crystal, symmetry, case, measured, theory, remark, result
orthorhombic Pb3Ge2Sn, #44, -, -, HISS, -, density of states within about 0.2 eV of the Fermi level 0.159 states/eV per atom
tetragonal barium metaniobate, #123, -, "BaNb2O6 (C2221): band gap 3.84 eV (powder, diffuse reflectance)", HSE06, -, theoretical band gap 2.88 eV
orthorhombic Sr2ZnCuO4 (strontium zinc copper oxide), #38, -, -, HSE06, doubtful, theoretical band gap 1.81 eV
tetragonal Fr2WOCl5, #107, "(001) biaxial strain, ε = +3%", -, HSE06, -, "energy relative to the unstrained cell 2.360 meV/atom; mean in-plane stress, positive in tension 0.314 GPa"
tetragonal Mo-Co compound MoCo, #123, "(001) biaxial strain, ε = +1%", -, HSE06, -, theoretical band gap 0.00 eV
orthorhombic BaZn2SnGe (barium zinc tin germanide), #44, -, -, PET-MAD-S 1.6 (machine-learned potential), -, lowest optical phonon at the zone centre (negative if imaginary) 44.03 cm⁻¹
rhombohedral tetraindium tritelluride, #166, -, "In4Te3 (Pnnm): formation enthalpy -235.5 kJ/mol (powder, 298.15 K, bomb calorimetry of the reaction with Te to InTe)", vdW-DF3-opt1, -, energy of formation -0.27 eV per atom
Pt3TeS5, Cm, +3% uniaxial strain along [010], -, HSE06+D3(BJ), -, "energy relative to the unstrained cell 8.965 meV/atom; uniaxial stress, positive in tension 5.307 GPa"
monoclinic Ga2I3Br, #5, -, -, rVV10, -, density 4.275 g/cm³; mean distance to the nearest neighbour 2.562 Å; lattice constant a 10.53 Å; lattice constant b 8.416 Å; lattice constant c 5.340 Å; β of the conventional cell 99.77 °
ZrIr2Zn, P4/mmm, -0.75% biaxial strain in the (110) plane, -, HSE06, -, lowest optical phonon at the zone centre (negative if imaginary) 133.3 cm⁻¹
BaTiAs2, P63/mmc, -, -, HISS, without LO-TO splitting, top optical phonon 285 cm⁻¹
monoclinic NaAuBaTeSe, #3, -, -, PBEsol, -, bulk modulus 26 GPa